Calculated properties

formula; symmetry; system; method; remark; result; experimental value
NbRh₅; Cmmm, orthorhombic; -; MACE-MPA-0 (machine-learned potential); -; lowest optical phonon at the zone centre (negative if imaginary) 117.5 cm⁻¹; -
Sr₄Hf₄O₁₁; Amm2, orthorhombic; -; r2SCAN meta-GGA; -; volume 14 Å³/atom; -
La2GeBr2; R-3m; -; HSE06+D3; -; volume 34 Å³/atom; -
Pb₃SnSeTe₂S; Fmm2, orthorhombic; -; r2SCAN meta-GGA; -; mean electron effective mass 0.15 m_e; -
rhombohedral Al₄C₃; R3̄m, rhombohedral; +3.6% shear strain between [1-100] and [11-20]; rMGGAC; -; hole mass (harmonic mean over directions) 0.739 m_e; -
Cd₃SbI₃; Pm3̄m, cubic; -; DFT-LDA; -; volume 30 Å³/atom; -
Ag₂Zn₅Al; I4/mmm, tetragonal; started as I4mm; r²SCAN-L; doubtful: it includes the strain energy of another functional's geometry; formation energy 0.0 eV/atom; -
Ti₂FeIr₂CuGa₂; I222, orthorhombic; -; PET-OMat-S (machine-learned potential); -; formation energy -0.6 eV/atom; -
Ti₃SSe₂Te₃; P3m1, trigonal; -; r²SCAN+rVV10; -; "density 5.409 g/cm³; mean distance to the nearest neighbour 2.620 Å; lattice constant a 3.635 Å; lattice constant c 19.22 Å; mean distance from the Ti site to its first shell of neighbours 2.610 Å"; -
Tl2O; -; sheet; optB88-vdW; -; lowest optical phonon at the zone centre (negative if imaginary) 43.78 cm⁻¹; -
HfTi₃Si₄; Pmmm, orthorhombic; -1% uniaxial strain along [100]; DFT (PBEsol); -; volume 15 Å³/atom; -
Li6PO5I; F-43m; -; HSE06+BSE; -; median energy of the optical transitions 8.858 eV; -
Ca2TaO4; I4/mmm; -; HSE06 hybrid DFT; -; density of states within about 0.2 eV of the Fermi level 0.252 states/eV per atom; -
CsKCuBrCl₆; P4/nmm, tetragonal; -; HSE06 hybrid DFT; -; "density 2.799 g/cm³; mean distance to the nearest neighbour 2.543 Å; lattice constant a 7.609 Å; lattice constant c 10.83 Å"; -
rhombohedral graphite (C); R3̄m, rhombohedral; +1% uniaxial strain along [0001]; DFT (PBEsol); -; calculated band gap 0.0 eV; unstrained C (phase not stated): band gap = 5.4 eV
CrCo₂NiN; P4/mmm, tetragonal; -; DFT (PBEsol); -; formation energy -0.1 eV/atom; -
TiRuCo₂Si₅; P3m1, trigonal; -; WC; doubtful: it includes the strain energy of another functional's geometry; formation energy -0.5 eV/atom; -
HfTe₃Se; Ama2, orthorhombic; -; DFT (PBEsol); -; "density of states within about 0.2 eV of the Fermi level 0.256 states/eV per atom; shear modulus (Hill average) 25.46 GPa; Young's modulus (Hill average) 59.41 GPa; Poisson's ratio (Hill average) 0.167; longitudinal speed of sound in a polycrystal 2.921 km/s; transverse speed of sound in a polycrystal 1.847 km/s"; -
Mg₂Cd₃InCu₂; C222, orthorhombic; on the lattice of Mg2Cd3AgCu2; HSE06 hybrid DFT; -; calculated band gap 0.0 eV; -
C2N2Te3; Pnma; +1.2% biaxial strain in the (100) plane; rVV10; -; volume 26 Å³/atom; -
Nb₂AuC; P6₃/mmc, hexagonal; +1% biaxial strain in the (11-20) plane; r2SCAN meta-GGA; -; calculated band gap 0.0 eV; -
Heusler ZrCo₂Sn; Fm3̄m, cubic; -; DFT (PBEsol); -; "density of states within about 0.2 eV of the Fermi level 0.306 states/eV per atom; mean Fermi velocity 3.594 10⁵ m/s; largest spin moment on one atom 1.030 μB"; -
Y₄HfSi₃O₁₄; R3̄m, rhombohedral; -; PBE0; -; calculated band gap 6.4 eV; -
Hg₂Sn₂SeTe₃; C2/m, monoclinic; -; MACE-MPA-0 (machine-learned potential); -; volume 30 Å³/atom; -
InSeO₃Cl; P2₁/m, monoclinic; -; SevenNet-0 (machine-learned potential); -; bulk modulus 46 GPa; -
Cr3Fe2Co2; Cm; -; PET-OMat-S (machine-learned potential); -; "shear modulus (Hill average) 76.91 GPa; Young's modulus (Hill average) 200.5 GPa; Poisson's ratio (Hill average) 0.303; longitudinal speed of sound in a polycrystal 5.801 km/s; transverse speed of sound in a polycrystal 3.082 km/s; elastic Debye temperature 457.0 K"; -
ZrPdSi; Pnma, orthorhombic; at 6 GPa; r2SCAN meta-GGA; -; "lattice constant a 6.557 Å; lattice constant b 3.857 Å; lattice constant c 7.538 Å; density 7.865 g/cm³; mean distance to the nearest neighbour 2.550 Å; shortest distance from Si to its first shell of neighbours 2.460 Å"; ZrPdSi (Pnma): a = 6.59, b = 3.89, c = 7.57 Å (quoted from experiment, on the paper's own axes)
NiTeMoO₆; P2₁2₁2, orthorhombic; -; HSE06 hybrid DFT; not the ground state; net magnetic moment 0.2 μB/atom; -
MoPd₂Cu; I4/mmm, tetragonal; -; r²SCAN-L; doubtful: it includes the strain energy of another functional's geometry; formation energy 0.1 eV/atom; -
D019 Ti₃Sn; -; -0.75% uniaxial strain along [0001]; r2SCAN meta-GGA; -; "lattice constant a 5.902 Å; lattice constant c 4.717 Å; density 6.122 g/cm³; mean distance to the nearest neighbour 2.903 Å; shortest distance from Ti to its first shell of neighbours 2.896 Å; longest distance from Ti to its first shell of neighbours 2.990 Å"; "unstrained Ti3Sn (D0_19, P63/mmc): a = 5.92, c = 4.76 Å; unstrained Ti3Sn (P63/mmc): density = 6 g/cm³"
In₂Ga₅P₇; R3m, rhombohedral; +1.5% uniaxial strain along [0001]; HSE06 hybrid DFT; -; calculated smallest direct gap 1.719 eV; -
TiW₂Mo₄Al; R3̄m, rhombohedral; R-3m order with 50% unlike pairs; optB88-vdW; -; density of states within about 0.4 eV of the Fermi level 0.901 states/eV per atom; -